Simulation summary

Ti3SnO8 (P2) by GGA-PBEsol => B<sub>0</sub> 207 GPa
HoRu2Si2 (I4/mmm) by r²SCAN => B<sub>0</sub> 165 GPa
thiospinel Ni2CoS4 (Fd-3m) by r²SCAN => B<sub>0</sub> 88 GPa
BiScCa (I4/mmm) by r²SCAN => B<sub>0</sub> 47 GPa
LiMn2P3O10 (P21/m) by r2SCAN+U => B<sub>0</sub> 99 GPa
ordered CuInTe<sub>0.5</sub>S<sub>1.5</sub> (C2) by r2SCAN+rVV10 => B<sub>0</sub> 69 GPa
Cu2AlBSe4 (I-4) by r2SCAN+rVV10 => B<sub>0</sub> 86 GPa
ZnPt<sub>3</sub>B (Cmcm) by r²SCAN => B<sub>0</sub> 194 GPa
YSbTe (P4/nmm) by r2SCAN+rVV10 => B<sub>0</sub> 67 GPa
AlTi<sub>4</sub>C<sub>3</sub> (P6<sub>3</sub>/mmc) by r²SCAN => B<sub>0</sub> 183 GPa
Rh<sub>13</sub>Mn<sub>3</sub> (Amm2) by r²SCAN => B<sub>0</sub> 231 GPa
NbMnLaSrO<sub>6</sub> (Pc) by r²SCAN => B<sub>0</sub> 147 GPa
RhSc<sub>5</sub> (C2/m) by GGA-PBEsol => B<sub>0</sub> 68 GPa
TiHfN (I4<sub>1</sub>md) by r²SCAN => B<sub>0</sub> 187 GPa
NaRbO (P4/nmm) by r2SCAN+rVV10 => B<sub>0</sub> 43 GPa
KAgCO3 (Ibca) by r2SCAN+rVV10 => B<sub>0</sub> 46 GPa
MnSb<sub>2</sub>Se<sub>4</sub> (C2/m) by r2SCAN+rVV10 => B<sub>0</sub> 29 GPa
VB2O4 (P21/c) by r2SCAN+U+rVV10 => B<sub>0</sub> 194 GPa
ZnSm<sub>3</sub>O (Cmcm) by r²SCAN => B<sub>0</sub> 71 GPa
VMg<sub>5</sub>N<sub>5</sub> (Pbcm) by r²SCAN => B<sub>0</sub> 129 GPa
InCa<sub>4</sub>Ge<sub>4</sub> (C2/c) by r²SCAN => B<sub>0</sub> 51 GPa
LaCa<sub>2</sub>Si<sub>4</sub> (Immm) by r²SCAN => B<sub>0</sub> 69 GPa
YB6 (Pm-3m) by GGA-PBEsol => B<sub>0</sub> 178 GPa [lab value: bulk modulus 165.9 GPa (cubic CaB6-type, 300 K, synchrotron X-ray diffraction in diamond anvil cell)]
ZrTe<sub>3</sub> (P2<sub>1</sub>/m) by r2SCAN+rVV10 => B<sub>0</sub> 34 GPa
TbLi<sub>3</sub>P<sub>2</sub> (P-3m1) by r²SCAN => B<sub>0</sub> 66 GPa
SnK<sub>2</sub>Te<sub>3</sub> (Cmce) by r2SCAN+rVV10 => B<sub>0</sub> 19 GPa
Li<sub>2</sub>NiMnP<sub>2</sub>O<sub>8</sub> (P2<sub>1</sub>/m) by r2SCAN+U => B<sub>0</sub> 100 GPa
ordered Mg<sub>0.75</sub>Zn<sub>0.25</sub>O (Pm-3m) by r²SCAN => B<sub>0</sub> 175 GPa
Zn<sub>2</sub>MgTe<sub>3</sub> (Cmc2<sub>1</sub>) by r²SCAN => B<sub>0</sub> 45 GPa
cubic antiperovskite SnBa<sub>3</sub>O by r2SCAN+rVV10 => B<sub>0</sub> 43 GPa
LuBa<sub>2</sub>SbO<sub>6</sub> (Fm-3m) by r²SCAN => B<sub>0</sub> 149 GPa
Dy2AlGe (Amm2) by r²SCAN => B<sub>0</sub> 79 GPa